Computed values

- orthorhombic TiO<sub>2</sub> (Pnma, orthorhombic): WC calculated bandgap energy 3.06 eV [experimental value: TiO2 (TiO2(B)): band gap 3.0 eV (n-type)]
- CaAl2Si2-type BaCd2As2 (P-3m1), (10-11) surface, 10.4 Å film: DFT (PBEsol) calculated bandgap energy 0.33 eV [experimental value: bulk BaCd2As2 (P-3m1): band gap 0.73 eV (powder, photoluminescence)]
- ordered Sc<sub>0.5</sub>In<sub>0.5</sub>N, thin film exposing the (110) face, parent-cubic {100} orientation, thickness of about 9 Å, with replacement of the outermost scandium by gallium: DFT (PBE) calculated bandgap energy 0.00 eV
- monoclinic ordered HfTe<sub>1.5</sub>S<sub>1.5</sub> (Pm, monoclinic): DFT-LDA calculated bandgap energy 0.00 eV
- cubic CaH<sub>2</sub> (Fm-3m, cubic), (110) surface plane, 22.8 Å thin film: r2SCAN meta-GGA calculated bandgap energy 0.75 eV
- monoclinic GaCuI<sub>4</sub> (C2/m, monoclinic), atomically thin sheet, 3-layer-thick film: MS2 calculated bandgap energy 0.00 eV
- orthorhombic ordered W<sub>0.5</sub>Mo<sub>0.5</sub>N (Pmm2, orthorhombic): r²SCAN+SOC calculated bandgap energy 0.00 eV
- rhombohedral ordered In<sub>0.5</sub>Al<sub>0.5</sub>Sb (R3m, rhombohedral), (11-20) surface plane, 4.5 Å thin film: HSE06@PBE calculated bandgap energy 1.80 eV
- tetragonal TaHfC<sub>2</sub> (P4/mmm, tetragonal): DFT (PBE) calculated bandgap energy 0.00 eV
- scheelite-type NaO<sub>4</sub>I, (001) surface plane, 11.4 Å thin film: HSEsol calculated bandgap energy 4.02 eV
- Mg2CdHgI8 (Pm): PBE0 calculated bandgap energy 3.56 eV
- ceria (CeO<sub>2</sub>) (Fm-3m, cubic): HSEsol calculated bandgap energy 3.43 eV [experimental value: band gap 3.19 eV]